DFT results

DFT-PBE predicts that ZnCd2MgTe4 in No. 82 has a ΔHf of -0.56 eV atom⁻¹.
DFT-PBEsol gives ZnCa2F6 in No. 71 a calculated lowest direct bandgap of 5.328 eV.
DFT-PBEsol predicts that La2InAl2Sb in Imm2 (remark: without LO-TO splitting) has an ω_max(Γ) of 351 cm-1.
In experiments on FeInO3 (P63/mmc), the volume is 11.67 Å³/atom (296 K, diffraction). DFT-PBEsol predicts that LiNbO3-type FeInO3 in No. 161 (remark: not the ground state; doubtful) has a mean atomic volume of 10.7 Å3/atom.
MACE-MPA-0+D3(BJ) (machine-learned potential) gives TiSi3O8 in R3m a mean atomic volume of 18.8 Å3/atom.
DFT (r2SCAN) predicts that AlKSTe in No. 25 has a density ρ of 2.913 g/cm3, an avg. NN distance rNN of 2.585 angstrom, a cell length a of 3.896 angstrom, a b-axis lattice constant of 4.246 angstrom, a lattice constant c of 7.777 angstrom and an average Al-site bond length (4 nearest neighbors) of 2.473 angstrom.
MEAM (force field) gives γ-AlTi in No. 123 ((100) in-plane biaxial strain of +1.2%) an energy relative to the unstrained structure of 3.563 meV per atom and an avg. in-plane stress (+ = tension) of 2.869 GPa.
revTPSS gives ZrTi2N3 in No. 139 a D(E) averaged from about 0.2 eV below to about 0.2 eV above EF of 0.379 states/eV per atom.
PW91 predicts that NiSi in No. 194 (from an initial WZ structure) has a D(E) averaged from about 0.2 eV below to about 0.2 eV above EF of 0.508 states/eV per atom and a Fermi velocity averaged over the Fermi surface of 6.818 10⁵ m/s.
In experiments on AlN (phase not stated) at ambient pressure, the band gap is 6.2 eV (extrapolated to 0 K, Varshni fit). GW (G0W0 from PBE) gives layered hexagonal AlN (under 10 GPa) a calculated band gap of 5.11 eV.
DFT-PBEsol predicts that BiKO2 in No. 166 has a calculated lowest direct bandgap of 1.639 eV.
When PdSb (P63/mmc) is measured, the volume is 20.10 Å³/atom (diffraction). LAK gives PdSb in No. 216 a mean atomic volume of 28.6 Å3/atom.
WC gives SrZrO3 in P4/mbm (remark: doubtful: it includes the strain energy of another functional's geometry) a relative total energy (Pm-3m phase taken as zero) of -33.10 meV per atom.
PET-MAD-S 1.6 (machine-learned potential) predicts that Ru4HfSrSi4 in No. 12 ((010) in-plane biaxial strain of -0.8%) has a mean atomic volume of 16.1 Å3/atom.
MACE-MPA-0 (machine-learned potential) gives Nb4AsP3 in No. 5 (-3% uniaxial strain parallel to [010]) an energy relative to the unstrained structure of 10.19 meV per atom and a σ_uniaxial (tensile > 0) of -6.795 GPa.
In experiments on unstrained SiC (6H), the band gap is 3.0 eV (indirect, approximate). GFN1-xTB (tight binding) gives 19H-SiC in No. 156 ((11-20) in-plane biaxial strain of +1.5%) a calculated band gap of 2.23 eV.
SevenNet-0 (machine-learned potential) predicts that a 2D slab of PbO (remark: without LO-TO splitting) has an ω_max(Γ) of 440 cm-1.
rev-vdW-DF2 gives ZnCd3Te4 in No. 156 a mean atomic volume of 34.5 Å3/atom.
PET-MAD-S 1.6 (machine-learned potential) gives Si5C3Ge2 in No. 160 (remark: without LO-TO splitting) an ω_max(Γ) of 814 cm-1.
SevenNet-l3i5 (machine-learned potential) predicts that NaBiHf2O6 in Fm-3m has an incompressibility of 169 GPa.
PBE+D3 gives Sn2Na in No. 139 a calculated band gap of 0.00 eV.
DFT-PBE predicts that Pb2LiCsCl6 in No. 123 (under 6 GPa) has an electron band mass of 0.39 m0.
DFT (r2SCAN) predicts that Zn2CdO3 in No. 186 (remark: without LO-TO splitting) has an ω_max(Γ) of 582 cm-1.
SevenNet-0 (machine-learned potential) predicts that GaAlN2 in No. 12 (remark: doubtful: it includes the strain energy of another functional's geometry) has a ΔHf of -0.54 eV atom⁻¹.